According to PET-OMAD-S (machine-learned potential), YAu₂Zn₅ (No. 71) has a volume of 17 Å³ per atom.
At the PET-OMat-S (machine-learned potential) level, Cu₂GeSe₃ (No. 36) (-0.5% biaxial strain parallel to (010)) shows a volume of 22 Å³ per atom. When unstrained Cu2GeSe3 (Cc) is measured, the volume is 21.48 Å³/atom (293 K, diffraction).
At the PBEsol level, In3B2As4Sb (Cm) shows a volume of 22 Å³ per atom.
At the HSE06+D3 level, C₇H₄Cl₂O (No. 4) (+3% biaxial strain parallel to (001)) shows a volume of 13 Å³ per atom. As measured, unstrained C7H4Cl2O (P21) has a volume of 12.56 Å³/atom (120 K, diffraction).
At the HSE06+D3(BJ) level, ZrTeSe₄ (No. 12) shows a volume of 25 Å³ per atom.
According to PET-OMat-S (machine-learned potential), V₄RhPt (No. 216) has a volume of 14 Å³ per atom.
At the LDA level, ordered In₀.₅Al₀.₅S (No. 122) (remark: doubtful: it relaxed to a cell whose proportions differ from the given one's by over 8%) shows a volume of 23 Å³ per atom.
According to r2SCAN, Pd₂NiIn₄ (No. 166) has a volume of 20 Å³ per atom.
At the PET-OMat-S (machine-learned potential) level, MnTiF₆ (No. 2) (-2% biaxial strain parallel to (010)) shows a volume of 15 Å³ per atom.
According to MACE-MPA-0 (machine-learned potential), CuZnGaSe₃ (No. 8) has a volume of 23 Å³ per atom.
At the r2SCAN+rVV10 level, MnCl₃ (No. 148) shows a volume of 23 Å³ per atom.
According to LDA, InAlSbAs (P3m1) has a volume of 28 Å³ per atom.
According to PBEsol, Zr₂Ti₄GeAs₂ (No. 38) (at p = 1.5 GPa) has a volume of 17 Å³ per atom.
At the r2SCAN level, In3Al2P3As2 (R3m) (-3.6% biaxial strain in the (0001) plane) shows a volume of 23 Å³ per atom.
According to r2SCAN+D3(BJ), C14H14N4O6 (P-1) (at 6 GPa) has a volume of 7 Å³ per atom. As measured, C14H14N4O6 (P-1) at ambient pressure has a volume of 8.87 Å³/atom (100 K, diffraction).
According to PBEsol, CdAl4SbAs3Se (Pm) (+1.5% biaxial strain in the (100) plane) has a volume of 26 Å³ per atom.
According to EAM (force field), Fe7Pd2 (P-3m1) has a volume of 12 Å³ per atom.
According to r2SCAN+rVV10, PbSnTe2 (P21/m) has a volume of 33 Å³ per atom.
At the r2SCAN level, Ti2TaAl3 (Cmmm) (-1.2% uniaxial strain along [100]) shows a volume of 16 Å³ per atom.
At the HSE12s level, TiIr2Ga (I4/mmm) (-3% uniaxial strain along [001]) shows a volume of 14 Å³ per atom.
At the PET-MAD-S 1.6+D3(BJ) (machine-learned potential) level, C₅H₅FAtN (No. 11) shows a volume of 15 Å³ per atom.
At the r2SCAN level, β-TiPt shows a volume of 16 Å³ per atom. When TiPt (Pm-3m) is measured, the volume is 16.26 Å³/atom (diffraction).
According to r2SCAN+SOC, tetragonal PbTiO3 (P4mm) has a volume of 13 Å³ per atom. Experimentally, PbTiO3 (P4mm) has a volume of 12.66 Å³/atom (90 K, diffraction).
According to TPSS, Cs4Au2PBi (Amm2) has a volume of 41 Å³ per atom.